{"formula": "ZrTiO4", "sg": "C2/m", "case": "(100) surface, 5.2 Å film", "xc": "DFT (PBE)", "E_vac − E_VBM [eV]": 6.12}
{"formula": "zincblende GaP (110)", "case": "film thickness 9.7 Å", "xc": "r2SCAN meta-GGA", "E_vac − E_VBM [eV]": 5.58, "measured": "ionisation energy 5.95 eV ((110) face)"}